DFT results

According to BEEF-vdW, a (100) film of CuNiO2 (about 7 Å thick (on the ordered crystal's own axes), with Ag for the outermost Cu) has a vacuum work function of 6.31 eV.
At the GGA-PBEsol level, Al3Ru2(110) surface in I4/mmm (6.5 Å slab) shows a vacuum work function of 4.64 eV.
According to HSE, BeTe3Zn2 in P3m1 has a computed energy gap of 2.68 eV.
At the r²SCAN level, YRuO3 in Pnma shows a mean atomic volume of 11.4 Å³ per atom.
According to r²SCAN, Ni5Ti in Cmmm has an a-axis length of 3.535 Å, a unit-cell edge length b of 10.56 Å, a c lattice constant of 3.565 Å, a ρ_calc of 8.515 g/cc, a ⟨dNN⟩ of 2.472 Å and a shortest interatomic contact of 2.439 Å.
According to vdW-DF-C09, a Ge_I center (site 2 of 4) in AuI4NaO12 in P1 (1 out of 8) (remark: doubtful) has a computed width of the largest electronic gap close to EF of 1.236 eV. Measurements on undoped AuI4NaO12 (P1) find a band gap of 2.6 eV.
At the HSE level, a H_i^0 center in PPdSr in P-6m2 (supercell of 24 atoms) (remark: doubtful) shows a density of states N(E) averaged over approximately EF ± 0.4 eV of 0.257 states/eV per atom.
At the SOGGA level, a (100) slab of Bi2Nb4Si (ca. 10 Å thick, in the ordered crystal's own setting) shows a computed energy gap of 0.00 eV.
According to SG4, an Al_Hg center (next to 1 S and 3 Se) in CdHgSSe in P3m1 (12.5% Al-doped) has a computed E_LUMO − E_HOMO of 0.000 eV.
At the WC level, a two-dimensional (2D) nanosheet of As2S2Se shows an electron affinity (EA) of 3.35 eV.
According to r²SCAN, a Sr_Ba center in BaO6Ta4 in P4/mmm (1 out of 4) has a density of states N(E) averaged over approximately EF ± 0.4 eV of 0.183 states/eV per atom.
According to HSE, AlIn2Sb3(010) surface in Imm2 (20.3 Å slab) has a surface energy of 0.44 J/m².
At the PET-MAD-S 1.6 (machine-learned potential) level, SrAg3Ga2 in C2/m shows a mean atomic volume of 21.2 Å³ per atom.
According to RS-DDH, an O_i^0 center in InO4Ta in Pnc2 (supercell of 24 atoms) has a computed width of the largest electronic gap close to EF of 5.327 eV and a computed E_LUMO − E_HOMO of 5.327 eV.
According to HSE, Ni2PPd(001) surface in Cmcm (9.7 Å slab) has a density of states N(E) averaged over approximately EF ± 0.2 eV of 0.394 states/eV per atom.
According to HSE, InMg2NaSe4(100) surface in I-42m (9.4 Å slab) has a ⟨dNN⟩ of 2.549 Å, a separation of the film's two opposite outermost atomic planes of 9.306 Å and a shortest interatomic contact of 2.436 Å.